- C6H10O3 in P32, at 6 GPa: r2SCAN+D3(BJ) a-axis lattice constant 8.808 Å, lattice parameter c 5.646 Å, ρ 1.709 g/cm³, ⟨d<sub>NN</sub>⟩ 1.123 Å, shortest center-to-vertex distance in the O coordination polyhedron 0.982 Å, longest O bond length in the first coordination shell 1.454 Å [experiment: C6H10O3 (P32) at ambient pressure: a = 9.834, c = 5.995 Å (180 K, diffraction)]
- Mo2 Se1 Te7 W2 in P3m1, +2% uniaxial strain along [1-100], other dimensions held: evGW0@PBEsol calculated band-gap energy 0.82 eV
- Ag1 Fe1 S2 in P6<sub>3</sub>/mmc: DFT (PBEsol) volume 16.5 Å³/atom [experiment: Ag1 Fe1 S2 (I-42d): volume = 20.62 Å³/atom (diffraction)]
- K2 S1 Se3 Sr1 Zn2 in P1, P1 order with 44% unlike pairs: SevenNet-0 (machine-learned potential) Voigt–Reuss–Hill shear modulus 9.97 GPa, Young's modulus E in the Hill approximation 26.13 GPa, largest normal-mode wavenumber at the simulation cell's Brillouin-zone center 279.2 cm^-1, energy difference ΔE with respect to the Cm ordered configuration -4.630 meV per atom, isotropic Poisson ratio (VRH) 0.310, polycrystalline longitudinal sound velocity 3.155 km s⁻¹
- Co5 Ga2 Mn1 in I4/mmm, +1% biaxial strain in the (110) plane: PET-OMat-S (machine-learned potential) volume 11.8 Å³/atom
- Br2 Ga1 in C2/m: rev-vdW-DF2 energy at which optical absorption first reaches 10 per micrometre 2.646 eV, reflectance (589 nm) 18.28 %, real refractive index (589 nm) 2.494, 589 nm extinction coefficient 0.017, real refractive index (193 nm) 1.819, 193 nm extinction coefficient 1.043
- Ce2 O6 Zr1 in P-3m1: r2SCAN meta-GGA formation enthalpy -3.74 eV per atom
- Cu1 Pd2 Sn1 in P4/mmm, at 6 GPa: SevenNet-l3i5 (machine-learned potential) volume 15.2 Å³/atom
- Al1 Ba2 Ga1 H2 Sn2 in P3m1: DFT-LDA (remark: doubtful: it includes the strain energy of another functional's geometry) formation enthalpy -0.59 eV per atom
- Co2 Mg1 O3 in C2/m: PET-OMat-S (machine-learned potential) min. optical phonon freq. at Γ (imag. as negative) 176.9 cm^-1
- Ce2 Co1 Ru1 Si2 in P-4m2: DFT (PBEsol) ρ 7.509 g/cm³, ⟨d<sub>NN</sub>⟩ 2.584 Å, a-axis lattice constant 4.024 Å, lattice parameter c 6.780 Å, average of the 4 shortest interatomic distances from the Co site 2.379 Å
- Cd5 Hg2 S1 Te6 in Cm, +2.4% biaxial strain in the (001) plane: DFT (PBEsol) volume 33.1 Å³/atom
- Co1 Cu3 Pt4 in I4/mmm: r2SCAN meta-GGA bulk modulus K 216 GPa
- B2 N1 P1 in Amm2: rev-vdW-DF2 (remark: doubtful: the gap is so narrow that the bands may be inverted) electron effective mass m* 0.42 m₀
- ScGaV2O8 in P-1: HSE06 hybrid DFT calculated band-gap energy 3.37 eV
- Ag2 Ca1 O4 Sr1 in C2/c: MGGAC calculated band-gap energy 0.80 eV
- Br1 Cl3 Ga1 Na1 in P1: DFT (PBEsol) (remark: without LO-TO splitting) maximum zone-center phonon frequency (no LO-TO splitting) 362 cm^-1
- Cs2PdCdBr6 in I4/mmm: HSE06 hybrid DFT ρ 4.500 g/cm³, ⟨d<sub>NN</sub>⟩ 2.762 Å, a-axis lattice constant 7.756 Å, average of the 2 shortest interatomic distances from the Cd site 2.512 Å
- C<sub>10</sub>H<sub>10</sub>Br<sub>6</sub>IN<sub>2</sub>P in C2/m: SOGGA (remark: doubtful: it includes the strain energy of another functional's geometry) formation enthalpy -0.13 eV per atom
- Nb1 P1 S2 Sr1 in P4/mmm: SevenNet-l3i5 (machine-learned potential) formation enthalpy -1.06 eV per atom
- Na2Ag2GeSn in P-6m2: r2SCAN meta-GGA volume 20.8 Å³/atom
- Hg1 Te7 Zn6 in R3m: Stillinger-Weber (force field) min. optical phonon freq. at Γ (imag. as negative) 21.05 cm^-1
- Pt2Ni2GeSi in P4mm: MACE-MPA-0 (machine-learned potential) volume 13.4 Å³/atom
- Ca2 O4 Rh1 in I4/mmm: r2SCAN meta-GGA (remark: doubtful: two programs disagree under PBEsol) a-axis lattice constant 3.822 Å, average of the 6 shortest interatomic distances from the Rh site 1.949 Å
- Zr<sub>2</sub>InN MAX phase, +2.25% shear strain between [0001] and [1-100]: DFT (PBEsol) average DOS within approximately ±0.2 eV of the Fermi level 0.410 states/eV per atom, strain-induced change in total energy 2.512 meV per atom, shear stress τ 2.107 GPa
- Hg7 Se6 Te1 in R3m: MACE-MPA-0+D3(BJ) (machine-learned potential) formation enthalpy -0.17 eV per atom
- CoCrSb in Pnma: HSE06 hybrid DFT (remark: doubtful: it relaxed to a cell whose proportions differ from the given one's by over 8%) average DOS within approximately ±0.4 eV of the Fermi level 0.316 states/eV per atom, spin polarization near E<sub>F</sub> 3.79 %, maximum atom-resolved spin moment 3.979 μB
- LiP2VS6 in P2/c: DFT-LDA (remark: not the ground state) magnetic moment 0.16 μ_B/atom
- CsCrP2S7 in C2: HISS calculated band-gap energy 3.45 eV
- As4 Ga5 P1 in R-3m: HSE06 hybrid DFT (remark: doubtful) average DOS within approximately ±0.2 eV of the Fermi level 0.407 states/eV per atom
- Al3 As1 In1 P2 Sb1 in Cm, -1% biaxial strain in the (100) plane: HSE06 hybrid DFT (remark: doubtful) electron effective mass m* 0.33 m₀
- Cl4 Fe1 Pd1 in I-4, spins up-down-up-down: rMS-RPBEl (remark: doubtful) total energy with respect to the ferromagnetically initialised state 7.770 meV per Fe atom